DFT results

At the DFT-LDA level, Sn4S4Se3Te (P3m1) shows a DOS within ~0.4 eV of E_F of 0.203 states/eV per atom.

At the DFT-LDA level, scandium(III) selenide (Fddd, #70) (uniaxial strain ∥ [001]: +1.5%) (remark: doubtful) shows an average electron effective mass of 0.42 m₀.

According to GGA-PBEsol, LiAs3O8 (C2/m) has an ε_s of 24.4.

According to MACE-MPA-0 (machine-learned potential), Cu9 Ge1 In2 (P4/mmm, #123) has a C44 of 51.28 GPa, a Voigt-Reuss-Hill Poisson ratio ν_VRH of 0.351, a longitudinal sound velocity v_l (polycrystalline) of 4.341 km/s, a v_t (polycrystal) of 2.083 km/s and a θ_D from the mean sound velocity of 290.1 K.

According to r²SCAN, O3 Ru1 Yb1 (Pnma, #62) has a formation energy of -2.26 eV atom⁻¹.

According to DFT-LDA, Ac1 Cs1 Te2 (P63/mmc, #194) has a calculated minimum direct band gap of 2.078 eV.

According to vdW-DF-cx, Hg2 Rb1 Sc1 Te4 (I222, #23) has a calculated electronic band gap of 1.36 eV.

According to MACE-MPA-0 (machine-learned potential), Li1 Ni5 (Cmmm, #65) has a cell volume per atom of 11.0 Å³ per atom.

At the GGA-PBEsol level, PrTiGe (P4/nmm) (+0.8% biaxial strain in the (100) plane) (remark: doubtful) shows a total magnetic moment per atom of 0.76 μ_B/atom.

According to GGA-PBEsol, Al2GeS (I-42d) has a minimum optical phonon frequency ω_min at the Γ point (imaginary modes negative) of 86.25 1/cm, a strong-absorption edge at α = 10 × 10⁴ cm⁻¹ of 1.976 eV, a reflectance (589 nm) of 40.66 %, a RI at 589 nm of 4.420, an imaginary part of the refractive index at 589 nm of 0.648 and a RI at 193 nm of 1.479.

At the r²SCAN level, Ga2 In1 Se4 (P-42m, #111) shows a formation energy of -0.57 eV atom⁻¹.

At the HSE level, Cr1 Rh6 Ru2 (C2/m, #12) ((001)-plane biaxial strain: -1.2%) shows a cell volume per atom of 13.0 Å³ per atom.

At the r²SCAN level, Bi1 In1 Se2 (C2/c, #15) (lattice parameters set to InBiS2 values) shows an average nearest-neighbor distance ⟨d_NN⟩ of 2.679 angstrom and an average nearest-neighbor distance at the 4-coordinate Se site of 2.685 angstrom.

At the GW (G₀W₀@r2SCAN) level, Ba3 Nb1 O9 Ta1 Zn1 (P3m1, #156) (lattice parameters set to Sr3ZnTaNbO9 values) shows a calculated electronic band gap of 4.94 eV.

At the rev-vdW-DF2 level, As1 Te4 Ti1 (P2/m, #10) shows a formation energy of -0.31 eV atom⁻¹.

According to GGA-PBEsol, Zn6GeO8 (Fm-3m) (at 6 GPa) has a calculated electronic band gap of 0.00 eV.

According to MACE-MPA-0 (machine-learned potential), Ge3 S2 Se1 Sn1 Te1 (Cm, #8) (pressurized to 1.5 GPa) has a cell volume per atom of 23.6 Å³ per atom.

According to GGA-PBEsol, Co3 Hf1 Ta2 Zn6 (Cmm2, #35) (remark: without LO-TO splitting) has a maximum zone-center phonon frequency (no LO-TO splitting) of 237 1/cm.

According to r²SCAN, Al2 Ga1 In5 N2 P6 (Cm, #8) has a calculated electronic band gap of 0.00 eV.

At the r²SCAN level, La4Ni3O8 (I4/mmm) (at 4 GPa) shows a DOS within ~0.4 eV of E_F of 0.212 states/eV per atom.

At the GGA-PBEsol level, cristobalite-type germanium dioxide (P41212, #92) shows an average electron effective mass of 0.45 m₀.

At the rSCAN level, Ag1 F6 Lu1 Rb2 (Fm-3m, #225) shows a m_h* (harmonic average over directions) of 2.325 m₀.

In the lab, unstrained AuAl2 (Fm-3m) shows a volume of 18.00 Å³/atom (diffraction). According to r²SCAN, purple plague (AuAl2) (Fm-3m) (-1% biaxial strain in the (111) plane) has a cell volume per atom of 17.9 Å³ per atom.

At the r²SCAN level, Li1 Os1 Sn1 Ta1 (F-43m, #216) shows a m_h* (harmonic average over directions) of 0.491 m₀, a shear modulus (VRH average) of 87.18 GPa, a VRH Young's modulus of 226.3 GPa, a C11 of 265.7 GPa and a C12 of 146.9 GPa.

At the BLYP level, Ni1 O4 V1 (P2/c, #13) shows a total magnetic moment per atom of 0.17 μ_B/atom.

At the r²SCAN level, Cu2 P4 Si1 Sn1 (Aem2, #39) shows a formation energy of -0.09 eV atom⁻¹.

At the GAM level, Cu1 V3 Zr2 (R-3m, #166) shows a DOS within ~0.2 eV of E_F of 1.258 states/eV per atom.

At the SevenNet-0 (machine-learned potential) level, Cu1 Fe2 Ni3 (P4/mmm, #123) ((110)-plane biaxial strain: -1.5%) shows a cell volume per atom of 11.3 Å³ per atom.

At the GGA-PBEsol level, lanthanum ferrite (Imma, #74) shows a v_t (polycrystal) of 3.064 km/s and a θ_D from the mean sound velocity of 449.5 K.

According to GGA-PBEsol, Hg3Zn2S5 (I-4m2) (+1% uniaxial strain along [001]) has a calculated electronic band gap of 0.20 eV.

According to WC, Al1 In1 Na2 Te4 (I-4, #82) has a formation energy of -0.60 eV atom⁻¹.

At the WC level, beta-CuCNS (R3m, #160) (uniaxial strain ∥ [11-20]: +1.6%) shows an average electron effective mass of 0.51 m₀.